| compound | space group | case | method | remark | result | experiment |
|---|---|---|---|---|---|---|
| La3MoO6 | R-3, no. 148 | - | DFT (PBEsol) | not the ground state | formation energy -2.94 eV per atom | - |
| ZnGeO3 | Amm2 | +1.6% uniaxial strain along [010] | r²SCAN+D3(BJ)-ATM | - | static dielectric constant 6.6 | - |
| MgY3C | Pm-3m | - | DFT (r2SCAN) | without LO-TO splitting | highest zone-center phonon frequency 252 cm⁻¹ | - |
| Rb2Li2ThO4 | C2/m, no. 12 | - | DFT (r2SCAN) | - | static dielectric constant 12.5 | - |
| hcp elemental magnesium | - | ε_[11-20] = -3.6%, uniaxial | MS-B86bl | doubtful | energy relative to the unstrained cell 5.607 meV/atom | - |
| InGa3Te2S2 | P3m1, no. 156 | - | rVV10 | - | lowest optical phonon at the zone centre (negative if imaginary) 19.83 cm⁻¹ | - |
| TaCo2Ga | Fm-3m | -2.4% biaxial strain in the (001) plane | PET-OMat-S (machine-learned potential) | - | volume 13.1 Å³ per atom | unstrained TaCo2Ga (Fm-3m): volume = 12.99 Å³/atom (diffraction) |
| YZn2Ga2 | Fmmm, no. 69 | - | DFT (LDA) | - | volume 17.0 Å³ per atom | - |
| Sc2SiSe | R-3m, no. 166 | - | AM05 | - | volume 19.8 Å³ per atom | - |
| RbSr2TaO5 | Immm | on the lattice of RbBa2TaO5 | evGW0@r²SCAN | - | theoretical smallest direct gap 4.931 eV | - |
| TiPdNiSn | F-43m, no. 216 | - | hybrid DFT (HSE06) | - | formation energy -0.60 eV per atom | - |
| Cu3NbS3Se | R3m, no. 160 | - | DFT (r2SCAN) | - | volume 21.1 Å³ per atom | - |